First-principles data

r2SCAN+rVV10 gives Sc₃RhC₄ [Immm] an average volume per atom of 11.5 Å³/atom. In experiments on Sc3RhC4 (C2/m), the volume is 11.55 Å³/atom (diffraction). DFT (PBE) gives LiZn₂Al [Fm3̄m] an average volume per atom of 15.1 Å³/atom. r2SCAN+rVV10 gives NaLa₃S₄ [Pm3̄m] an average volume per atom of 24.9 Å³/atom. r2SCAN meta-GGA gives CuZnS₄ [P2₁/c] an average volume per atom of 16.8 Å³/atom. r2SCAN meta-GGA predicts that Si₈BAs [P1] has an average volume per atom of 18.5 Å³/atom. r2SCAN meta-GGA gives TiNi3-type ThPd3 [P63/mmc] an average volume per atom of 18.5 Å³/atom. r2SCANh gives BS2 [Cm] an average volume per atom of 22.8 Å³/atom. Experimentally, BS2 (P21/c) has a volume of 21.33 Å³/atom (diffraction). r2SCAN meta-GGA predicts that TiNb₈C₈ [P3̄1m] has an average volume per atom of 11.7 Å³/atom. r2SCAN meta-GGA gives Sc2WO6 [P21212] an average volume per atom of 11.7 Å³/atom. HSE06 hybrid DFT predicts that barium azide [C2/m] has an average volume per atom of 18.1 Å³/atom. r2SCAN meta-GGA predicts that LaAlH₂ [Cmcm] has an average volume per atom of 14.6 Å³/atom. r2SCAN+rVV10 gives SrZn₂N₂ [P3̄m1] an average volume per atom of 13.3 Å³/atom. r2SCAN meta-GGA gives SrNdON [P4/mmm] an average volume per atom of 17.1 Å³/atom. r2SCAN meta-GGA gives ThPa3Co4Sn4 [P-43m] an average volume per atom of 21.7 Å³/atom. r2SCAN meta-GGA predicts that LiMg2Au [F-43m] has an average volume per atom of 17.4 Å³/atom. vdW-DF-cx gives LiAgS [Cmcm] an average volume per atom of 18.4 Å³/atom. r2SCAN meta-GGA predicts that CaThN₂ [R3̄m] has an average volume per atom of 16.8 Å³/atom. r2SCAN meta-GGA predicts that RbScH₂O [P4/mmm] has an average volume per atom of 14.5 Å³/atom. r2SCAN+rVV10 gives Hf2BCl2 [P63/mmc] an average volume per atom of 19.1 Å³/atom. r2SCAN+rVV10 predicts that Ca₃AsN [Imma] has an average volume per atom of 21.1 Å³/atom. In the lab, Ca3AsN (Pnma) shows a volume of 21.45 Å³/atom (diffraction). r2SCAN+rVV10 gives Ag₃SCl [R3] an average volume per atom of 21.1 Å³/atom. r2SCAN meta-GGA predicts that strontium orthogermanate [Pna2₁] has an average volume per atom of 15.1 Å³/atom. HSE06 hybrid DFT predicts that ZnGaPS [Pmn21] has an average volume per atom of 20.2 Å³/atom. r2SCAN+rVV10 predicts that TlCuMgTe₂ [I4̄m2] has an average volume per atom of 27.5 Å³/atom. r2SCAN meta-GGA gives LuRh3H4 [Pm-3m] an average volume per atom of 8.9 Å³/atom. r2SCAN meta-GGA gives RbZnAlP₂ [Cccm] an average volume per atom of 23.1 Å³/atom. HSE06 hybrid DFT predicts that BaThP₂ [R3̄m] has an average volume per atom of 29.7 Å³/atom. r2SCAN meta-GGA gives Th₂RuZn [Amm2] an average volume per atom of 23.8 Å³/atom. r2SCAN meta-GGA predicts that RaBe₂S₃ [Cmcm] has an average volume per atom of 21.0 Å³/atom. r2SCAN meta-GGA gives KZn(CO₃)F [P6̄] an average volume per atom of 12.9 Å³/atom. In the lab, KZn(CO3)F (P-6c2) shows a volume of 13.02 Å³/atom (293 K, diffraction). r2SCAN+rVV10 predicts that Se₃Br₂ [C2] has an average volume per atom of 29.4 Å³/atom. r2SCAN+rVV10 gives Mg₃Ga₂As₄ [P3̄m1] an average volume per atom of 22.5 Å³/atom.